First-principles data

SevenNet-0 (machine-learned potential) run on TaCu5Au4 (C2/m) finished: enthalpy of formation = -0.02 eV atom⁻¹
HSE03 run on NbTa2Pt2Al4 (C222), under 4 GPa finished: calculated bandgap energy = 0.00 eV
N12 run on Hf3S4SeTe (P3m1), ε_biax = +1.6% in the (0001) plane, all other strains zero finished: electronic DOS in a window of about ±0.2 eV centered on the Fermi energy = 0.221 states/eV per atom
PET-OMat-S (machine-learned potential) run on InTaNi2 (P4/mmm) (remark: without LO-TO splitting) finished: top zone-centre optical mode = 210 1/cm
GLLB-SC run on K2CdSnI6 (R3), -2% isotropic strain within the (0001) plane finished: calculated direct band gap = 2.423 eV
r2SCAN run on V2FeIr3 (Cmmm) (remark: doubtful) finished: enthalpy of formation = -0.48 eV atom⁻¹
PBEsol run on cubic perovskite thallium manganese fluoride, -2% uniaxial strain parallel to [001] finished: m_e* = 0.47 m0
HSEsol run on CSe2 (Pa-3), at 2 GPa finished: calculated direct band gap = 2.872 eV, directionally averaged hole effective mass (harmonic mean) = 0.788 m0
PBEsol+DMFT run on Co3AgAu2Sb6 (R-3) finished: calculated bandgap energy = 0.00 eV
mBJ run on CuMnO2 (P-1), +2% strain along [100], no Poisson relaxation finished: highest spin magnetic moment among all atomic sites = 3.571 Bohr magnetons; vs experiment: unstrained CuMnO2 (triclinic, magnetically ordered, P-1): ordered moment = 3.05 μB (powder, for Mn, earlier neutron diffraction)
PBEsol run on IrPt3 (Pm-3m) finished: calculated bandgap energy = 0.00 eV
PBEsol run on In3AsSb2 (Cm), +0.8% uniaxial strain along [010] finished: longest center-to-vertex distance in the In coordination polyhedron = 3.721 Å
HSE03 run on PdPtSi2 (P4mm) finished: average volume per atom = 14.2 A^3/atom
PBEsol run on Zr6IrSb2 (P-62m) finished: average volume per atom = 21.2 A^3/atom
HSE06 run on CsRhS2 (R3m) (remark: without LO-TO splitting) finished: top zone-centre optical mode = 331 1/cm
PBEsol0 run on Sr2CuN2O8 (C2/m) finished: highest spin magnetic moment among all atomic sites = 0.693 Bohr magnetons, median photon energy hν for optical transitions = 13.88 eV